First-principles data

Compound  Symmetry  System  experiment  Method  Remark  Result
hexagonal ZnTe  P63mc, No. 186  -  ZnTe (F-43m): shear modulus = 23.5 GPa, Young's modulus = 61.1 GPa  optB88-vdW  -  shear modulus (Hill average) 21.37 GPa; Young's modulus (Hill average) 55.17 GPa; elastic constant C11 74.73 GPa; elastic constant C12 32.11 GPa; elastic constant C13 23.51 GPa
tetragonal CuSi2  I4/mcm, No. 140  -  -  PET-OMat-S (machine-learned potential)  -  shear modulus (Hill average) 18.10 GPa; Young's modulus (Hill average) 51.36 GPa; elastic constant C11 166.0 GPa; elastic constant C12 67.94 GPa; elastic constant C13 78.43 GPa; elastic constant C33 164.9 GPa
orthorhombic Ga3As2Sb  Imm2, No. 44  on the lattice of In3As2Sb  -  PBE  doubtful  shear modulus (Hill average) 23.74 GPa; Young's modulus (Hill average) 47.67 GPa; Poisson's ratio (Hill average) 0.004; longitudinal speed of sound in a polycrystal 3.376 km/s; transverse speed of sound in a polycrystal 2.383 km/s; elastic Debye temperature 242.8 K
hexagonal BaAlGaO3F2  P-62c, No. 190  -  -  SevenNet-l3i5 (machine-learned potential)  -  shear modulus (Hill average) 40.58 GPa; Young's modulus (Hill average) 105.4 GPa; elastic constant C11 135.1 GPa; elastic constant C12 80.71 GPa; elastic constant C13 53.12 GPa; elastic constant C33 143.0 GPa
rhombohedral LaAgO2  R-3m, No. 166  -  -  PBEsol  -  shear modulus (Hill average) 24.74 GPa; Young's modulus (Hill average) 68.68 GPa; elastic constant C11 153.8 GPa; elastic constant C12 65.87 GPa; elastic constant C13 72.55 GPa
tetragonal Fe2CoNi2  I4mm, No. 107  -  -  EAM (force field)  doubtful: it relaxed to a cell whose proportions differ from the given one's by over 8%  shear modulus (Hill average) 41.65 GPa; Young's modulus (Hill average) 113.8 GPa; elastic constant C11 146.5 GPa; elastic constant C12 134.9 GPa; elastic constant C13 139.7 GPa; elastic constant C33 158.6 GPa
rock-salt SrTe  Fm-3m  -  -  PBEsol  -  shear modulus (Hill average) 21.76 GPa; Young's modulus (Hill average) 54.22 GPa; elastic constant C11 86.12 GPa; elastic constant C12 10.35 GPa; elastic constant C44 14.74 GPa
rhombohedral AsSbSe3  R3m, No. 160  -  -  PET-OMAD-S+D3(BJ) (machine-learned potential)  -  shear modulus (Hill average) 28.84 GPa; Young's modulus (Hill average) 73.23 GPa; elastic constant C11 106.9 GPa; elastic constant C12 31.49 GPa; elastic constant C13 36.74 GPa; elastic constant C33 64.33 GPa
cubic NbWMo2  Fm-3m, No. 225  -  -  PET-MAD-S 1.6 (machine-learned potential)  -  shear modulus (Hill average) 95.91 GPa; Young's modulus (Hill average) 244.7 GPa; elastic constant C11 318.3 GPa; elastic constant C12 113.5 GPa; elastic constant C44 91.81 GPa; Poisson's ratio (Hill average) 0.276
cubic Li6ZnCl8  Fm-3m, No. 225  -  -  MACE-MPA-0 (machine-learned potential)  -  shear modulus (Hill average) 17.51 GPa; Young's modulus (Hill average) 44.39 GPa; elastic constant C11 49.36 GPa; elastic constant C12 23.05 GPa; elastic constant C44 21.21 GPa; Poisson's ratio (Hill average) 0.268
tetragonal TaAs  I41md, No. 109  -  -  SevenNet-l3i5 (machine-learned potential)  -  shear modulus (Hill average) 72.45 GPa; Young's modulus (Hill average) 192.8 GPa; elastic constant C11 286.4 GPa; elastic constant C12 185.0 GPa; elastic constant C13 146.4 GPa; elastic constant C33 214.4 GPa
hexagonal LaOs3Pb2  P6/mmm, No. 191  -  -  PET-OMat-S (machine-learned potential)  -  shear modulus (Hill average) 38.45 GPa; Young's modulus (Hill average) 105.7 GPa; elastic constant C11 176.5 GPa; elastic constant C12 103.2 GPa; elastic constant C13 120.4 GPa; elastic constant C33 236.0 GPa
CsRbCl2  P4/mmm  -  -  PET-MAD-S 1.6 (machine-learned potential)  -  shear modulus (Hill average) 10.04 GPa; Young's modulus (Hill average) 25.41 GPa; elastic constant C11 40.37 GPa; elastic constant C12 7.95 GPa; elastic constant C13 6.38 GPa; elastic constant C33 40.36 GPa
LiCaAuAl  F-43m  -  -  SevenNet-l3i5 (machine-learned potential)  -  shear modulus (Hill average) 13.10 GPa; Young's modulus (Hill average) 36.19 GPa; elastic constant C11 64.90 GPa; elastic constant C12 43.83 GPa; elastic constant C44 15.15 GPa; Poisson's ratio (Hill average) 0.381
cubic BaZrO3  Pm-3m, No. 221  -  shear modulus = 97.2 GPa (polycrystal, 96% dense, 298 K), Young's modulus = 243 GPa  PBEsol  -  shear modulus (Hill average) 98.28 GPa; Young's modulus (Hill average) 245.6 GPa; elastic constant C11 325.8 GPa; elastic constant C12 82.29 GPa; elastic constant C44 85.14 GPa
orthorhombic Fe2MnPd3Ni2  Pmmm, No. 47  -  -  MACE-MPA-0 (machine-learned potential)  not the ground state  shear modulus (Hill average) 73.07 GPa; Young's modulus (Hill average) 189.5 GPa
triclinic In6P3As2Sb  P1, No. 1  -  -  MACE-MPA-0+D3(BJ) (machine-learned potential)  -  shear modulus (Hill average) 22.88 GPa; Young's modulus (Hill average) 61.08 GPa; Poisson's ratio (Hill average) 0.335; Vickers hardness (empirical estimate) 3.455 GPa; longitudinal speed of sound in a polycrystal 4.208 km/s; transverse speed of sound in a polycrystal 2.098 km/s
monoclinic SiGe  Cm, No. 8  -  -  PET-OMat-S (machine-learned potential)  -  shear modulus (Hill average) 52.75 GPa; Young's modulus (Hill average) 127.3 GPa
NiCuSn2  P3m1  -  -  MACE-MPA-0 (machine-learned potential)  -  shear modulus (Hill average) 34.76 GPa; Young's modulus (Hill average) 91.96 GPa; elastic constant C11 124.0 GPa; elastic constant C12 78.36 GPa; elastic constant C13 56.55 GPa; elastic constant C33 146.5 GPa
GaNbO4  Cmmm  -  -  PET-OMat-S (machine-learned potential)  -  shear modulus (Hill average) 92.52 GPa; Young's modulus (Hill average) 235.4 GPa; highest zone-centre vibration of the computed cell 771.0 cm⁻¹
GeSi2N4  Pm  -  -  PBEsol  -  shear modulus (Hill average) 102.9 GPa; Young's modulus (Hill average) 267.2 GPa; Poisson's ratio (Hill average) 0.299; Vickers hardness (empirical estimate) 15.54 GPa; longitudinal speed of sound in a polycrystal 9.512 km/s
fluorite-type CoSi2  Fm-3m, No. 225  -  Young's modulus = 160 GPa, C11 = 225 GPa (single crystal, 298 K, ultrasonic), C12 = 138 GPa (single crystal, 298 K, ultrasonic), C44 = 84 GPa (single crystal, 298 K, ultrasonic)  GFN1-xTB (tight binding)  -  shear modulus (Hill average) 42.35 GPa; Young's modulus (Hill average) 117.5 GPa; elastic constant C11 215.4 GPa; elastic constant C12 152.9 GPa; elastic constant C44 51.91 GPa
wurtzite AlAs  -  -  AlAs (F-43m): shear modulus = 44 GPa, Young's modulus = 116 GPa  GFN1-xTB (tight binding)  -  shear modulus (Hill average) 27.40 GPa; Young's modulus (Hill average) 72.36 GPa; elastic constant C11 106.0 GPa; elastic constant C12 54.21 GPa; elastic constant C13 37.53 GPa; elastic constant C33 134.3 GPa
monoclinic Mg2HgIn2Ga  Pm, No. 6  -  -  MACE-MPA-0 (machine-learned potential)  -  shear modulus (Hill average) 5.94 GPa; Young's modulus (Hill average) 16.93 GPa; Poisson's ratio (Hill average) 0.426; longitudinal speed of sound in a polycrystal 2.636 km/s; transverse speed of sound in a polycrystal 0.949 km/s; elastic Debye temperature 112.8 K